Formula, Symmetry, Case, Method, Remark, Theoretical band gap [eV], experiment
Al₂PtCa, #160, -, PBEsol, -, 0.00, -
tetragonal Heusler SnRh₂Fe, -, -, revTPSS, not the ground state, 0.00, -
ordered Mg₀.₅Zn₀.₅Se₀.₇₅Te₀.₂₅, #8, -, PBEsol, -, 0.43, -
Al₃AgNiPt, #99, -, HSE06, -, 0.00, -
ZrCd₂O₄, #74, -, LDA, -, 1.49, -
IrTaHf₂O₈, #35, -, HSE06, -, 2.30, -
AgYTe₂, #113, -, rev-vdW-DF2, -, 0.77, -
Ag2NaInI4, P2/m, -, TPSSh, -, 1.90, -
CuCNS, #186, -, M08-HX, -, 5.71, band gap = 3.6 eV
Ba4SSe3, R-3m, -, HSE06, -, 2.85, -
RbKO, P42/mmc, -, HSE06, -, 2.73, -
L10-ordered MnIr, -, "[110], [001] shear strain component = +1.8%", PBEsol, -, 0.00, -
CsAgPdO2, C2/m, on the lattice of CsKPdO2, HSE06, -, 0.75, -
CdLi₂SiTe₄, #121, -, LDA, -, 1.20, -
D022 TaAl3, I4/mmm, -, HISS+SOC, -, 0.00, "band gap = 0 eV (metallic, no gap)"
BiSb3STe5, Pm, +2.4% uniaxial strain along [001], HSE06+D3(BJ), -, 0.66, -